Calculated properties

Formula & Space group & System & Functional & Formation enthalpy [eV atom⁻¹] & lab value \\
\hline
Zr2Ti3Sn4 & P6_3/mcm & - & DFT (PBE) & -0.42 & - \\
Ce2NiAs2 & P6_3/mmc & - & DFT (r2SCAN) & -1.37 & - \\
NaAgFe2Se4 & Cm & - & r²SCAN+rVV10 & -0.42 & - \\
BiHg3Te4Br & P6_3mc & - & r²SCAN+D4 & -0.26 & - \\
BaGeTeO6 & P312 & - & r²SCANh & -1.96 & - \\
MnFe2GeO6 & R-3 & - & r²SCAN+U & -1.82 & - \\
ScCrF6 & R-3 & - & r²SCAN+U & -3.66 & - \\
VCr2GeB4 & Pmmm & no spin & DFT (r2SCAN) & -0.34 & - \\
Cs2CaTiF6 & Fm-3m & - & DFT (r2SCAN) & -3.43 & - \\
NaLaO2 & P3m1 & - & DFT (r2SCAN) & -2.82 & - \\
PbFCl-type LaOI & P4/nmm & - & DFT (PBE) & -2.79 & - \\
Cs3CoFeO5 & Pc & - & r²SCAN+rVV10 & -1.61 & - \\
LiCoO2 & P-1 & - & DFT (r2SCAN) & -1.64 & LiCoO2 (R-3m): formation enthalpy = -679.6 kJ/mol (powder, 300 K) \\
Cr2F5 & C2/m & - & DFT (PBE) & -2.46 & - \\
Mg4Ni5Si3 & Amm2 & - & DFT (r2SCAN) & -0.43 & - \\
AgInS2 & P4_2/m & - & DFT (PBE) & -0.37 & - \\